First-principles data

## GaBP2 (space group P3m1), point defect Ge_Ga, 1 out of 9
PBEsol+D3(BJ) results
remark: doubtful: it includes the strain energy of another functional's geometry
ΔE_sub: 0.87 eV

## ordered MoAs0.5P0.5(1 0 0) surface (space group Pmn2_1), thickness t = 5.0 Å
DFT (r2SCAN) results
work function φ: 4.64 eV

## Ga2SeS, sheet
DFT (r2SCAN) results
remark: doubtful
electron affinity (EA): 3.50 eV

## InGaS3(10-10) surface (space group R32), thickness t = 3.7 Å
DFT (PBEsol) results
valence band maximum below the vacuum level: 6.29 eV

## CoNiGeSi(0 1 0) surface (space group Pmc2_1), thickness t = 17.5 Å
DFT (PBE) results
remark: doubtful: it includes the strain energy of another functional's geometry
γ_surf: 1.95 J/m²

## Ti2SiGeN4O2 (space group P1)
DFT (PBEsol) results
volume: 14.7 Å^3/atom

## ordered Sn0.125Ge0.875 (space group P3m1), point defect Bi_Sn, 1 out of 4
DFT (PBEsol) results
ΔE_sub: 0.80 eV

## SnSi5 (space group P3m1)
PET-MAD-S 1.6 (machine-learned potential) results
volume: 22.4 Å^3/atom

## HfSiO4 (space group I4_1/amd)
DFT (PBE) results
volume: 10.9 Å^3/atom
lab value: volume 10.73 Å³/atom (diffraction)

## Be4CuAl (space group Cm), point defect V_Be[0] (12-fold site), biaxially strained by -4.5% in the (110) plane, cell of 36 atoms
DFT (PBE) results
density of electronic states g(E) within roughly 0.4 eV on either side of the Fermi level: 0.186 states/eV per atom

## Ge4H, atomically thin sheet
DFT (PBE) results
electron affinity (EA): 4.10 eV

## 1T-SnS2, atomically thin sheet, 4 layers thick
r2SCAN+D3(BJ) results
energy of cleavage: 0.30 J/m²

## Na3AsS2Se2 (space group P2_1)
PET-OMAD-S (machine-learned potential) results
bulk modulus B: 24 GPa

## ordered Ga0.5Al1.5O3 (space group R3), point defect V_Ga[0], 40-atom supercell, referenced to the pure elements
DFT (PBEsol) results
remark: doubtful: it includes the strain energy of another functional's geometry
formation energy E_f: 9.02 eV

## Ga2AlP2Sb(11-20) surface (space group P3m1), thickness t = 8.1 Å
DFT (PBEsol) results
valence band maximum below the vacuum level: 5.07 eV

## α-quartz GeO2 (space group P3221), (0001) surface, 15.2 Å film
DFT (PBE) results
electron affinity (EA): 4.88 eV

## Ir4ZnAlB4 (space group C2/m)
DFT (PBEsol) results
volume: 11.1 Å^3/atom

## ordered Sc0.5In0.5N (space group C2/m)
vdW-DF2 results
remark: doubtful
direction-averaged hole mass m_h (harmonic mean): 0.621 m_e

## ordered MoS1.25Se0.75 (space group P3m1), point defect W_Mo (site 1 of 4), 1 out of 12
PBE+D3(BJ) results
ΔE_sub: 0.26 eV

## MgCdZn4O6 (space group P3m1), neutral Zn vacancy (site 3 of 4), 36-atom cell
DFT (LDA) results
theoretical widest DOS gap near the Fermi level E_F: 0.577 eV
theoretical electronic gap between occupied and empty levels: 0.000 eV

## Si2GeSn (space group R3m), under -2.4% of biaxial strain in the (0001) plane
DFT (PBEsol) results
lattice parameter a: 3.966 Å
unit cell dimension c: 20.36 Å

## ordered Al3Si0.5Ge0.5 (space group P-6m2), point defect Zn_Ge, dopant: Zn, 25%
DFT (PBE) results
density of electronic states g(E) within roughly 0.4 eV on either side of the Fermi level: 0.425 states/eV per atom

## tetragonal YC2(1 0 0) surface (space group I4/mmm), thickness t = 7.2 Å
DFT (PBEsol) results
γ_surf: 1.42 J/m²

## ordered Ge0.25Si0.75 (space group P3m1), point defect V_Ge[0] (site 3 of 4), Si-rich limit, 48-atom supercell
DFT (PBEsol) results
formation energy E_f: 2.73 eV